HSE run on rhombohedral lead zirconate (No. 161) finished: calculated band-gap energy = 4.13 eV
r²SCAN run on HfTaSi (P-62m) finished: calculated band-gap energy = 0.00 eV
HSE run on ordered KSb0.5As0.5 (No. 14) finished: calculated band-gap energy = 1.31 eV
r2SCAN+rVV10 run on ordered Ca2Ge0.5Si0.5O4 (No. 11) finished: calculated band-gap energy = 4.34 eV
r2SCANh run on Ga6Al7SbAs14 (No. 146), without spin polarization finished: calculated band-gap energy = 0.83 eV
r²SCAN run on SrNb8O14 (Pbam) finished: calculated band-gap energy = 0.41 eV
HSE run on Hf3Nb4N8 (No. 194) finished: calculated band-gap energy = 0.17 eV
HSE run on CaHgO2 (No. 166) finished: calculated band-gap energy = 3.90 eV
r²SCAN run on Co2Pt3Ga (No. 65) finished: calculated band-gap energy = 0.00 eV
HSE run on LiYGaPN4 (No. 82) finished: calculated band-gap energy = 4.39 eV
HSE06+D3 run on beta-gallium telluride finished: calculated band-gap energy = 0.58 eV; vs experiment: GaTe (P63/mmc): smallest direct gap = 1.45 eV (film, optical transmission)
HSE06+D3 run on Ge2TeI2 (No. 166) finished: calculated band-gap energy = 1.52 eV
r²SCAN run on YCd2Ga (No. 51) finished: calculated band-gap energy = 0.00 eV
HSE run on Hf2CS2 (No. 164) finished: calculated band-gap energy = 0.00 eV
HSE run on K5SbH3I (No. 99) finished: calculated band-gap energy = 2.39 eV
HSE run on SnTe3O8 (No. 206) finished: calculated band-gap energy = 4.65 eV